In2 N6 Sc3 Y1 (Pmm2) | DFT-PBEsol | lattice constant a: 3.264 Å | lattice constant b: 4.619 Å | lattice constant c: 9.708 Å
2H ε-gallium(II) selenide, two-dimensional (2D) nanosheet, 4-layer-thick film | r²SCAN+D3(BJ) | ionization energy: 5.44 eV; vs experiment: GaSe (P-6m2): ionisation energy 5.4 eV (ultraviolet photoemission in ultrahigh vacuum)
MoTe2 (P21/m), sheet, 2 layers | DFT (LDA) | work function: 4.67 eV; vs experiment: MoTe2 (1T' (monoclinic), P21/m): work function 4.5 eV (film, UPS)
In1 S1 Sb1 Se1 Te1, two-dimensional (2D) nanosheet | HSEsol (remark: doubtful) | ionization energy: 6.18 eV
NiClI (R3m), sheet, 3 layers | PBE+D3(BJ) | net moment: 0.66 μB/atom
vacancy-ordered double perovskite cesium hexachlorohafnate, (111) slab, 17.9 Å thick film | DFT-PBEsol | electron affinity: 2.66 eV
Co1 Fe1 (Cmmm) | DFT-PBE | net moment: 2.14 μB/atom; vs experiment: Co1 Fe1 (Pm-3m): saturation moment per atom 2.5 μB (0 K)
B1 indium(III) nitride, (001) slab, 11.6 Å thick film | SevenNet-0 (machine-learned potential) | surface energy: 0.30 J/m2
Mo3 S8 Ta1 (Imm2) | PBE+D3(BJ) (remark: doubtful) | density of states within about 0.4 eV of the Fermi level: 0.229 states/eV per atom
PtSeTe (P3m1), neutral Se-on-Pt antisite, 27-atom cell | vdW-DF-cx | density of states within about 0.4 eV of the Fermi level: 0.326 states/eV per atom
cubic perovskite CsCdF3 (Pm-3m), Ba substituting for Cs, 1 in 8 | DFT-PBE | substitution energy: -1.41 eV
BaSrAl8 (C2/m), Zn substituting for Al (site 3 of 3), 1 in 24 | PBE+D3(BJ) (remark: doubtful: it includes the strain energy of another functional's geometry) | substitution energy: -0.13 eV
NbAs (I41md), (100) surface, 5.2 Å film | DFT-PBEsol | work function: 4.61 eV
Ge1 Si9 (R3m), neutral antisite Ge on the Si sublattice (site 3 of 9), Ge-rich environment, 30 atoms per supercell | r²SCAN+rVV10 (remark: doubtful: it includes the strain energy of another functional's geometry) | defect formation energy: 0.04 eV
Ti, (111) film, about 14 Å thick | DFT-PBE | calculated band gap: 0.00 eV
LaCuOSe (lanthanum copper oxyselenide) (P4/nmm), neutral missing La atom, 32-atom supercell, referenced to the pure elements | DFT-r2SCAN | defect formation energy: 9.21 eV